First-principles data

Compound	Symmetry	Case	Method	Remark	Result	experimental value
In2AlPAs2	Cm, monoclinic	-	PBE	-	unit-cell parameter a 13.92 angstrom; unit-cell parameter b 4.209 angstrom; lattice constant c 5.957 angstrom; theoretical density 4.598 g/cm^3; mean distance to the closest neighbouring atom 2.486 angstrom; interaxial angle β in the conventional cell 115.2 degrees	-
In2Ga4SeS5	-	zinc incorporated on the gallium sublattice (Zn_Ga) (site 1 of 4) in a sheet, 1 of 12 replaced	PBE	-	unit-cell parameter a 3.768 angstrom; unit-cell parameter b 19.62 angstrom; thickness d from the bottommost to the topmost atom 5.205 angstrom; doped-site bond distance d_avg, averaged over the 4 nearest neighbours 2.466 angstrom; per-atom area change ΔA/A0 0.797 %	-
Sn	P63/mmc	-	PBE	-	unit-cell parameter a 4.698 angstrom; lattice constant c 15.37 angstrom; theoretical density 5.368 g/cm^3; mean distance to the closest neighbouring atom 2.874 angstrom; closest contact distance among atoms other than hydrogen 2.871 angstrom	Sn (phase not stated): density 7.3 g/cm³ (293 K, higher of two allotrope values)
GeSb2STe3	R3m, rhombohedral	phosphorus incorporated on the sulfur sublattice (P_S), 1 of 4 replaced	rev-vdW-DF2	-	unit-cell parameter a 4.149 angstrom; lattice constant c 40.17 angstrom; doped-site bond distance d_avg, averaged over the 6 nearest neighbours 2.840 angstrom; per-atom volume change ΔV/V0 -1.147 %	-
TaMoSe4	P-6m2, hexagonal	iodine incorporated on the selenium sublattice (I_Se) (next to 3 Mo), 1 of 16 replaced	PBE+D3(BJ)	-	unit-cell parameter a 3.364 angstrom; lattice constant c 12.63 angstrom; doped-site bond distance d_avg, averaged over the 3 nearest neighbours 2.737 angstrom; per-atom volume change ΔV/V0 0.455 %	-
dyscrasite (Ag3Sb)	Pmm2, orthorhombic	magnesium incorporated on the silver sublattice (Mg_Ag) (site 3 of 3), 4.17% Mg doping	r2SCAN	doubtful: the cells may differ in a second way, such as a distortion that only some of them made, so their differences needn't come from the stated change	unit-cell parameter a 3.321 angstrom; unit-cell parameter b 4.569 angstrom; lattice constant c 5.276 angstrom; doped-site bond distance d_avg, averaged over the 12 nearest neighbours 3.084 angstrom; per-atom volume change ΔV/V0 1.469 %	-
GaTeCl	Pnnm, orthorhombic	-	PBE+D3(BJ)	-	unit-cell parameter a 5.822 angstrom; unit-cell parameter b 14.22 angstrom; lattice constant c 4.096 angstrom; theoretical density 4.559 g/cm^3; mean distance to the closest neighbouring atom 2.372 angstrom; mean interlayer distance 7.110 angstrom	a = 5.852, b = 14.466, c = 4.082 Å (diffraction, on the paper's own axes); GaTeCl (phase not stated): density 4.17 g/cm³
rhombohedral GeSe	R3m, rhombohedral	-	rev-vdW-DF2	-	unit-cell parameter a 3.962 angstrom; lattice constant c 10.19 angstrom; theoretical density 5.452 g/cm^3; mean distance to the closest neighbouring atom 2.676 angstrom; mean interlayer distance 3.397 angstrom	c = 10.01 Å (powder XRD); GeSe (Pnma): density 5.6 g/cm³